[PET-OMat-S (machine-learned potential)] Hf3SnO8 [I-42m]: volume = 11.4 Å³/atom
[HSE03] Y2PdAg [P4/mmm, No. 123]: volume = 22.9 Å³/atom
[r²SCAN] Mn2Pt3Cu [P4/mmm, No. 123]: volume = 14.3 Å³/atom
[LAK] AlBN2 [R3m, No. 160]: volume = 8.3 Å³/atom
[LDA] 9R Cu: volume = 10.9 Å³/atom [lab value: Cu (Fm-3m): volume 11.60 Å³/atom (diffraction)]
[HSE12s] BaMgCu2P2 [P-3m1], +0.5% biaxial strain in the (11-20) plane: volume = 19.1 Å³/atom
[r²SCAN] Sc2SnGeO7 [Cm, No. 8]: volume = 13.3 Å³/atom
[PBEsol] Ti2AgAl3 [Cmmm, No. 65]: volume = 15.8 Å³/atom
[r²SCAN] LiTaOsGe [F-43m, No. 216]: volume = 14.3 Å³/atom
[r²SCAN] SnHf3CGe3 [P3m1]: volume = 24.8 Å³/atom
[CAM-B3LYP] InGa3N4 [R3m, No. 160]: volume = 12.3 Å³/atom
[LDA] Ti4WCo3 [P4/mmm, No. 123]: volume = 13.0 Å³/atom
[HSE06] IrTeS2 [C2/m, No. 12]: volume = 21.2 Å³/atom
[PET-OMAD-S (machine-learned potential)] BaAg2SiSe4 [I-42m, No. 121], (001) biaxial strain, ε = +1%: volume = 25.4 Å³/atom
[optB88-vdW] YAgTe2 [P-42_1m, No. 113]: volume = 30.1 Å³/atom
[HSE06] ZrVGe [P4/nmm, No. 129]: volume = 16.7 Å³/atom